DFT results

MgCdZnO₃ (space group P1), P1 ordering, 53% unlike pairs by HSE06@PBE => computed electronic band gap 2.35 eV
ScGaO₃ (space group Pnma) by optB88-vdW (remark: doubtful: it includes the strain energy of another functional's geometry) => formation energy per atom -2.91 eV atom⁻¹
SeCl₄ (space group P2₁2₁2₁) by LDA => computed minimum vertical band gap 2.198 eV
TaNb3As2Bi2 (space group Pmm2), +4.5% uniaxial strain along [001] by r2SCAN0 => computed electronic band gap 0.00 eV
cubic BaSi2 (space group P4132) by PET-OMat-S (machine-learned potential) (remark: without LO-TO splitting) => ω_max(Γ) 330 cm-1 [observed: BaSi2 (orthorhombic, Pnma): highest zone-centre phonon = 486 cm⁻¹ (film, Raman microscopy)]
Ag₂PbGeTe₄ (space group Ama2) by GGA-PBEsol (remark: doubtful: the gap is so narrow that the bands may be inverted) => CBM effective mass 0.28 m_e
wurtzite AlSb, (11-20)-plane biaxial strain: -1% by HSE06@PBE => computed electronic band gap 1.46 eV [observed: unstrained AlSb (phase not stated): band gap = 1.6 eV (indirect, conduction minimum at X)]
VMoSe4 (space group P21/m), on the lattice of WMoSe4 by GGA-PBE => average DOS within approximately ±0.4 eV of the Fermi level 0.433 states/eV per atom, spin polarization near the Fermi level 16.29 %, highest spin magnetic moment among all atomic sites 1.131 μB
ZrWSn₂S₄ (space group P-6m2), (0001)-plane biaxial strain: +1.5% by rSCAN => average DOS within approximately ±0.2 eV of the Fermi level 0.343 states/eV per atom
Cd₄S₂SeTe (space group Pmm2), P = 1.5 GPa by LDA => average DOS within approximately ±0.2 eV of the Fermi level 0.168 states/eV per atom
VTaNb₂N₄ (space group R-3m) by MACE-MPA-0 (machine-learned potential) => c44 99.57 GPa
Rb₃NbO₈ (space group I-42m) by revTPSS => CBM effective mass 2.25 m_e
BeBrCl (space group Ima2), uniaxially strained by -2% along [001] by r2SCAN+D3(BJ) => CBM effective mass 0.56 m_e
CuAu-ordered Ga2AsSb (space group P-4m2) by GGA-PBEsol => volume 25.6 Å³/atom
Th₅Sb₃ (space group P6₃/mcm) by SevenNet-l3i5 (machine-learned potential) (remark: without LO-TO splitting) => ω_max(Γ) 138 cm-1
W₃Co₃GeSi₂ (space group P-62m) by GGA-PBE => average DOS within approximately ±0.2 eV of the Fermi level 0.971 states/eV per atom